DFT results

At the optB86b-vdW level, Ca6CTeCl6 in P4/mmm shows a V/N of 25.9 Å³ per atom.
At the HSE12s+SOC level, infinite-layer SrCuO2 in P4/mmm shows a V/N of 13.0 Å³ per atom.
According to DFT-r2SCAN, orthorhombic Li₃TaO₄ (lithium tantalum oxide) in Pmn2₁, orthorhombic (under 7.5 GPa) has a V/N of 9.8 Å³ per atom. As measured, Li3TaO4 (C2/c) at ambient pressure has a volume of 9.43 Å³/atom (293 K, diffraction).
According to DFT-PBEsol, wurtzite-derived Zn₂PN₃ has a V/N of 10.4 Å³ per atom.
At the DFT-PBEsol level, Cr4Cu2CN in Pmm2 (-0.75% uniaxial strain along [001]) shows a V/N of 10.1 Å³ per atom.
According to DFT-PBEsol, trigonal CsKTeF₆ in P312, trigonal has a V/N of 23.6 Å³ per atom.
At the PET-OMat-S (machine-learned potential) level, orthorhombic Sn₃SiC in Ima2, orthorhombic (under 1 GPa) shows a V/N of 20.8 Å³ per atom.
At the DFT-r2SCAN level, Co2PtAl4 in R3m (R3m order with 50% unlike pairs) shows a V/N of 13.6 Å³ per atom.
At the DFT-r2SCAN level, orthorhombic perovskite KNbO₃ (under 10 GPa) shows a V/N of 12.2 Å³ per atom. Measurements on KNbO3 (Amm2) at ambient pressure find a volume of 12.94 Å³/atom (diffraction).
According to MACE-MPA-0 (machine-learned potential), Pt2NiAg3 in C2/m has a V/N of 15.8 Å³ per atom.
According to DFT-r2SCAN, orthorhombic CuCd₂ScTe₄ (copper cadmium scandium telluride) in Aem2, orthorhombic has a V/N of 32.8 Å³ per atom.
According to DFT-PBEsol, rhombohedral Sc₄PtInAlGa in R3m, rhombohedral has a V/N of 19.1 Å³ per atom.